DFT results

According to HSE06 hybrid DFT, a S_{O} center in delafossite copper gallium oxide [#166] (12.5% S doping) has a theoretical largest eigenvalue gap in the neighborhood of the Fermi level of 2.407 eV and a theoretical energy gap between occupied and unoccupied states of 2.407 eV. Measurements on undoped CuGaO2 (R-3m) find a band gap of 2.55 eV (powder, optical absorption). At the HSE06 hybrid DFT level, a Ta_{V} center (site 2 of 3) in monoclinic Ba2V3O9 [#4] (substitution level 1/6) (remark: doubtful) shows a theoretical largest eigenvalue gap in the neighborhood of the Fermi level of 3.030 eV. According to HSE06+D3(BJ), a Te_{I} center in beta-copper(I) iodide [#164] (substitution level 1/18) (remark: doubtful: the k-mesh, or the interpolation on it, may be too coarse) has a theoretical largest eigenvalue gap in the neighborhood of the Fermi level of 2.137 eV. In the lab, undoped CuI (F-43m) shows a band gap of 2.95 eV. According to DFT-LDA, orthorhombic Rb2AsH [#63] has a theoretical largest eigenvalue gap in the neighborhood of the Fermi level of 0.646 eV and a theoretical energy gap between occupied and unoccupied states of 0.646 eV. At the DFT (PBEsol) level, a Va_{Nb} (q = 0) center in orthorhombic K3NbSe2Te2 [#42] (calculated in a cell of 32 atoms) (remark: doubtful) shows a theoretical largest eigenvalue gap in the neighborhood of the Fermi level of 0.543 eV. At the DD-r2SCANH level, a neutral Al-on-Te antisite in Al2SnTe [I-42d] (32-atom cell) shows a theoretical largest eigenvalue gap in the neighborhood of the Fermi level of 0.671 eV, a theoretical energy gap between occupied and unoccupied states of 0.000 eV, a total magnetic moment per cell of 0.999 Bohr magnetons and a largest single-site spin moment (m_max) of 0.067 Bohr magnetons. According to HSE06 hybrid DFT, rhombohedral Y3MoO6 [#148] has a theoretical largest eigenvalue gap in the neighborhood of the Fermi level of 3.021 eV, a theoretical energy gap between occupied and unoccupied states of 3.021 eV and a largest single-site spin moment (m_max) of 2.010 Bohr magnetons. According to DFT-LDA, a F_{i} (q = 0) center in trigonal Mg2VI6 [#162] (calculated in a cell of 27 atoms) has a theoretical largest eigenvalue gap in the neighborhood of the Fermi level of 1.041 eV and a theoretical energy gap between occupied and unoccupied states of 0.000 eV. At the r2SCAN+rVV10 level, a neutral Se-on-Pb antisite in MgPb2S2Se [P-3m1] (24-atom cell) shows a theoretical largest eigenvalue gap in the neighborhood of the Fermi level of 0.654 eV and a theoretical energy gap between occupied and unoccupied states of 0.654 eV. According to TASK, Ge3SiC4 [P-6m2] has a theoretical largest eigenvalue gap in the neighborhood of the Fermi level of 2.212 eV and a theoretical energy gap between occupied and unoccupied states of 2.212 eV. At the HSE06+D3(BJ) level, diindium pentatelluride(I) shows a theoretical largest eigenvalue gap in the neighborhood of the Fermi level of 1.378 eV and a theoretical energy gap between occupied and unoccupied states of 1.378 eV. According to TASK, S substituting for I (site 2 of 2) in Na2GaI3 [Immm] (1 in 27) has a theoretical largest eigenvalue gap in the neighborhood of the Fermi level of 3.010 eV and a theoretical energy gap between occupied and unoccupied states of 0.000 eV. At the SCAN+rVV10 level, orthorhombic Rb2Pt3S4 [#69] shows a theoretical largest eigenvalue gap in the neighborhood of the Fermi level of 1.760 eV and a theoretical energy gap between occupied and unoccupied states of 1.760 eV. At the vdW-DF-cx level, a Rh_{Se} center (site 2 of 2) in gamma-gallium selenide [#160] (substitution level 1/14) shows a theoretical largest eigenvalue gap in the neighborhood of the Fermi level of 0.795 eV and a theoretical energy gap between occupied and unoccupied states of 0.000 eV. In experiments on undoped GaSe (R3m), the band gap is 2.0 eV. According to HSE06 hybrid DFT, a Si_{Mg} center in zincblende magnesium selenide (6.25% Si doping) has a theoretical largest eigenvalue gap in the neighborhood of the Fermi level of 1.931 eV and a theoretical energy gap between occupied and unoccupied states of 1.931 eV. Experiment gives undoped MgSe (zinc blende, F-43m) a band gap of 4.05 eV (300 K). At the DD-RSH-CAM level, a Hf_{Ta} center in wolframite-type scandium tantalate (substitution level 1/4) shows a theoretical largest eigenvalue gap in the neighborhood of the Fermi level of 5.258 eV, a total magnetic moment per cell of 1 Bohr magnetons and a largest single-site spin moment (m_max) of 0.448 Bohr magnetons. According to B3PW91, O1-NiO2 [P-3m1] has a theoretical largest eigenvalue gap in the neighborhood of the Fermi level of 2.803 eV and a theoretical energy gap between occupied and unoccupied states of 2.803 eV. At the r2SCAN meta-GGA level, In5AlAs6 [P3m1] shows a theoretical largest eigenvalue gap in the neighborhood of the Fermi level of 0.351 eV and a theoretical energy gap between occupied and unoccupied states of 0.351 eV. According to DFT (PBEsol), a Sb_{In} center in wurtzite indium phosphide [#186] (substitution level 1/24) has a theoretical largest eigenvalue gap in the neighborhood of the Fermi level of 0.247 eV and a theoretical energy gap between occupied and unoccupied states of 0.121 eV. As measured, InP (P63mc) has a band gap of 1.42 eV (nanostructure, 300 K, photoluminescence). According to HSE06 hybrid DFT, Re substituting for Cu in CuSiO3 [P21/m] (1 in 6) (remark: not the ground state) has a theoretical largest eigenvalue gap in the neighborhood of the Fermi level of 2.228 eV, a theoretical energy gap between occupied and unoccupied states of 0.497 eV, a total magnetic moment per cell of 8 Bohr magnetons and a largest single-site spin moment (m_max) of 3.481 Bohr magnetons. As measured, undoped CuSiO3 (dehydrated dioptase, R-3) has a band gap of 3.52 eV (powder, 300 K, UV-VIS reflectance). According to AM05, rhombohedral Al7P5As2 [#160] has a theoretical largest eigenvalue gap in the neighborhood of the Fermi level of 1.185 eV and a theoretical energy gap between occupied and unoccupied states of 1.185 eV. According to PBEsol0, an Ag_{Cu} center in hexagonal La3CuGeS7 [#173] (substitution level 1/4) has a theoretical largest eigenvalue gap in the neighborhood of the Fermi level of 3.323 eV and a theoretical energy gap between occupied and unoccupied states of 3.323 eV. When undoped La3CuGeS7 (P63) is measured, the band gap is 2.57 eV. According to r2SCAN+D3(BJ)-ATM, a P_{S} center (site 1 of 3) in hexagonal Y3CuSnS7 [#173] (substitution level 1/14) (remark: doubtful: the moment doesn't fit the electron count, so bands are partly filled on this k-mesh) has a theoretical largest eigenvalue gap in the neighborhood of the Fermi level of 1.680 eV and a theoretical energy gap between occupied and unoccupied states of 0.000 eV. At the r2SCAN meta-GGA level, a Ta_{Mg} center (3-fold site) in low-pressure magnesium boron nitride (substitution level 1/24) (remark: doubtful: the moment doesn't fit the electron count, so bands are partly filled on this k-mesh) shows a theoretical largest eigenvalue gap in the neighborhood of the Fermi level of 1.344 eV and a theoretical energy gap between occupied and unoccupied states of 0.000 eV. At the r2SCAN meta-GGA level, a Va_{Se} (q = 0) center (next to 4 Mg) in triclinic Mg2CdZn2Se5 [#1] (calculated in a cell of 30 atoms) shows a theoretical largest eigenvalue gap in the neighborhood of the Fermi level of 1.426 eV and a theoretical energy gap between occupied and unoccupied states of 1.426 eV. At the DD-r2SCANH level, a Na_{Li} (q = 0) center in rhombohedral Na2Li2SrP2 [#166] (calculated in a cell of 49 atoms) shows a theoretical largest eigenvalue gap in the neighborhood of the Fermi level of 2.277 eV and a theoretical energy gap between occupied and unoccupied states of 2.277 eV. At the r2SCAN+D3(BJ)-ATM level, Mg8O2AsS5 [P1] (close pair) shows a theoretical largest eigenvalue gap in the neighborhood of the Fermi level of 1.702 eV and a theoretical energy gap between occupied and unoccupied states of 1.702 eV. At the GAM level, a Xe_{i} (q = 0) center in rhombohedral MgIn2SnO6 [#146] (calculated in a cell of 40 atoms) shows a theoretical largest eigenvalue gap in the neighborhood of the Fermi level of 1.383 eV and a theoretical energy gap between occupied and unoccupied states of 1.383 eV. At the RS-DDH level, a Cd_{In} center (site 2 of 2) in rhombohedral KScIn2Br6 [#146] (substitution level 1/6) shows a theoretical largest eigenvalue gap in the neighborhood of the Fermi level of 1.431 eV, a theoretical energy gap between occupied and unoccupied states of 1.426 eV, a total magnetic moment per cell of 1 Bohr magnetons and a largest single-site spin moment (m_max) of 0.344 Bohr magnetons. According to r2SCAN meta-GGA, a Si_{Ga} center (site 1 of 2) in trigonal Ga2AlN3 [#157] (substitution level 1/12) has a theoretical largest eigenvalue gap in the neighborhood of the Fermi level of 3.128 eV and a theoretical energy gap between occupied and unoccupied states of 0.000 eV. In experiments on Ga2AlN3 (alloy, P63mc), the band gap is 4.09 eV (film, photoluminescence peak). According to HSE06 hybrid DFT, In2AlBSb4 [Pmm2] has a theoretical largest eigenvalue gap in the neighborhood of the Fermi level of 0.343 eV and a theoretical energy gap between occupied and unoccupied states of 0.343 eV. At the DD-PBE0 level, orthorhombic CdZn2S3 [#44] shows a theoretical largest eigenvalue gap in the neighborhood of the Fermi level of 2.930 eV and a theoretical energy gap between occupied and unoccupied states of 2.930 eV.